DFT results

The (100) surface plane of Cs2HgClBr3 (space group No. 71) (film 8.2 angstroms in thickness) was studied in HISS+SOC, where its calculated smallest direct gap equals 3.548 eV.

Within r2SCAN, Sn at the Al position (Sn_Al) (site 2 of 3) in Ti2Cu3Al3 (space group No. 47) (1 of 12 replaced) is found to have a substitution energy of 0.1 eV.

Within HSE06, Sn2TiO4 (space group No. 135) is found to have a lattice constant a of 8.540 Å and a lattice constant c of 5.914 Å. Experimentally, it has a = 8.492, c = 5.923 Å (X-ray diffraction).

Y3AuZn2 (space group P-3m1) was studied in PBEsol, where its bulk modulus equals 76 GPa.

Within LDA, the (100) surface of Mg3Si2 (space group P43212) (10.4 Å film) (remark: doubtful: it includes the strain energy of another functional's geometry) is found to have a surface energy of 0.8 J/m2.

Ag4GeSb3Te8 (space group No. 166) was studied in PBEsol, where its density of states within about 0.4 eV of the Fermi level equals 0.312 states/eV per atom.

Cu substituting for Ca (site 3 of 3) in breyite (CaSiO3) (space group P-1) (1 in 6) was studied in r2SCAN+D3(BJ)-ATM, where its net spin moment of the cell equals 1 μB and its largest spin moment on one atom equals 0.670 μB.

Mo at the vanadium position (Mo_V) in L12 VPd3 (25% Mo substitution) was studied in r2SCAN, where its net spin moment of the cell equals 6.478 μB and its largest spin moment on one atom equals 2.028 μB.

Within evGW0@r2SCAN, YScRh2Te2 (space group P-4m2) is found to have a calculated band gap of 0.7 eV.

Within r2SCAN, the (100) surface plane of LaIr2Ge2 (space group No. 129) (film 8.5 angstroms in thickness) is found to have a surface energy of 1.4 J/m2.

Within MACE-MPA-0 (machine-learned potential), Nb2PtAl3 (space group No. 194) is found to have a shear modulus (Hill average) of 83.44 GPa, a Young's modulus (Hill average) of 215.3 GPa, an elastic constant C11 of 286.5 GPa, an elastic constant C12 of 102.5 GPa, an elastic constant C13 of 117.2 GPa and an elastic constant C33 of 293.6 GPa.

The (11-20) surface plane of InGaAs2 (space group No. 166) (film 3.9 angstroms in thickness) was studied in HSE06, where its work function equals 4.8 eV.

The (100) surface plane of Ag2InBS4 (space group No. 82) (film 13.9 angstroms in thickness) was studied in HSE06, where its surface energy equals 0.6 J/m2.

TiTaNi2Al4 (space group No. 25) was studied in PBEsol, where its elastic Debye temperature equals 378.7 K.

The neutral Cr vacancy (Vac_Cr) in V2CrCo (space group No. 123) (32-atom host supercell) was studied in r2SCAN+rVV10 (remark: doubtful), where its density of states within about 0.4 eV of the Fermi level equals 0.788 states/eV per atom, its spin polarisation near the Fermi level equals 55.85 %, its net spin moment of the cell equals 9.074 μB and its largest spin moment on one atom equals 1.358 μB.

A neutral N interstitial (N_i) in TaWCr2 (space group No. 123) (32-atom cell, μi = μi(pure element)) was studied in HSE06 (remark: doubtful: it includes the strain energy of another functional's geometry), where its formation energy equals -1.3 eV.

Within PBEsol, the (100) surface plane of TiW2Mn (space group No. 129) (film 4.3 angstroms in thickness) is found to have a surface energy of 3.0 J/m2.

Sb at the Sc position (Sb_Sc) in AlB2-type scandium diboride (space group No. 191) (1 of 8 replaced) was studied in LDA (remark: doubtful: it includes the strain energy of another functional's geometry), where its substitution energy equals 5.2 eV.

A neutral Ti antisite on the Nb site (Ti_Nb) (6-fold site) in ZnTiNb2O8 (space group No. 3) (24-atom cell, μi = μi(pure element)) was studied in MACE-MPA-0+D3(BJ) (machine-learned potential), where its formation energy equals 0.2 eV.

Within r2SCAN, the (001) surface of FrVTe2 (space group C2/c) (5.6 Å film) is found to have an ionization energy of 4.6 eV.

Within HSE06, the neutral Sb self-interstitial (Sb_i) in CaCu6Sb4 (space group No. 143) (33-atom cell, μi = μi(pure element)) (remark: doubtful: it includes the strain energy of another functional's geometry) is found to have a formation energy of 2.6 eV.

Ta2WMoC4 (space group P3m1) was studied in MACE-MPA-0 (machine-learned potential) (remark: without LO-TO splitting), where its highest zone-center phonon frequency equals 592 cm-1.

Within HSE06, Bi2O2Se (bismuth oxyselenide) (space group No. 139) is found to have a calculated widest gap near the Fermi level of 1.121 eV and a calculated gap between filled and empty levels of 1.121 eV.

Within r2SCAN+D3(BJ), Br at the Se position (Br_Se) (6-fold site) in Bi3Se4 (space group No. 166) (1 of 16 replaced) is found to have a density of states within about 0.4 eV of the Fermi level of 0.402 states/eV per atom.